Computed values

Crystal, Space group, Case, Functional, ΔH_f [eV/atom], experiment
Ba24CrSi7O40, "I-4m2, #119", -, r2SCAN0, -3.14, -
ordered Zr0.5Ti1.5C, "P-3m1, #164", -, r²SCAN, -0.67, -
Fe6Ga2C, "P4/mmm, #123", -, r²SCAN, -0.01, -
MgFeV(P2O7)2, "P1, #1", -, r2SCAN+U, -2.49, -
Cu64O, Fm-3m, no spin, r²SCAN, 0.00, -
LuScIr2, P4/mmm, -, r²SCAN, -1.06, -
LuBi3Ta12O36, "Cm, #8", -, r2SCANh, -2.91, -
MgC2S2O6F6, R-3, -, r2SCAN+rVV10, -1.80, -
Ag8Cd15PdAl8O32, "I-4, #82", nonmagnetic calculation, r²SCAN, -1.58, -
Y5Pb3, P63/mcm, -, revTPSS, -0.66, "formation enthalpy = -519 kJ/mol, or -0.672 eV per atom (give or take 0.037, by direct synthesis calorimetry)"
HgCd2SeS2, "Imm2, #44", -, r2SCAN+rVV10, -0.58, -
Zr2Ir, Pnma, -, r²SCAN, -0.77, -